Within B3LYP, Hf1 O8 Ti2 Zr1 (C222, No. 21) (-1.5% isotropic strain within the (001) plane) is found to have a calculated smallest direct gap of 3.989 eV.
Within PBEsol, Ir2 Nb1 O8 W1 (Pm, No. 6) is found to have a density of states within about 0.4 eV of the Fermi level of 0.401 states/eV per atom.
Within rev-vdW-DF2, ordered Si3.5Ge0.5C3 (R3m, No. 160) (at 8 GPa) is found to have a volume of 11 Å³/atom.
Within MACE-MPA-0 (machine-learned potential), In2 Ni1 Sn1 (P3m1, No. 156) (at 4 GPa) is found to have a volume of 21 Å³/atom.
Within r²SCAN, C3 V4 Zr1 (P63/mmc, No. 194) (at 5 GPa) is found to have a lattice constant a of 2.919 Å, a lattice constant c of 23.94 Å, a density of 6.223 g/cm³, a mean distance to the nearest neighbour of 2.137 Å and a mean distance from the Zr site to its 12 nearest neighbours of 2.966 Å.
Within PBE, Al1 Ga4 Ta1 Ti4 (C2/m, No. 12) (ε_[001] = -1%, uniaxial) is found to have a lattice constant a of 8.991 Å, a lattice constant b of 4.011 Å, a lattice constant c of 8.856 Å, a density of 7.054 g/cm³, a mean distance to the nearest neighbour of 2.792 Å and a shortest distance from Ti to its first shell of neighbours of 2.771 Å.
As (Cmce, No. 64) (at 0.5 GPa) was studied in LDA, where its volume equals 22 Å³/atom. When As (Cmce) at ambient pressure is measured, the volume is 22.13 Å³/atom (diffraction).
Within PBE, Ag2 Nb1 O6 Ta1 (R3, No. 146) is found to have a density of 6.930 g/cm³, a mean distance to the nearest neighbour of 2.028 Å, a lattice constant a of 5.393 Å, a lattice constant c of 16.71 Å and a mean distance from the Ag site to its 6 nearest neighbours of 2.549 Å.
Li1 Na1 Nb2 O6 (R3, No. 146) was studied in PBE, where its volume equals 12 Å³/atom.
Fe1 Mn1 Ni1 Pt1 (P4mm, No. 99) was studied in MACE-MPA-0 (machine-learned potential), where its formation energy equals -0.1 eV/atom.
Na2Mg2CS (P4mm) (+1.5% biaxial strain in the (001) plane, other dimensions held) was studied in HSE06@PBE, where its calculated band gap equals 1.2 eV.
Within PBE+U, maricite-type AgMnVO4 is found to have a formation energy of -1.9 eV/atom.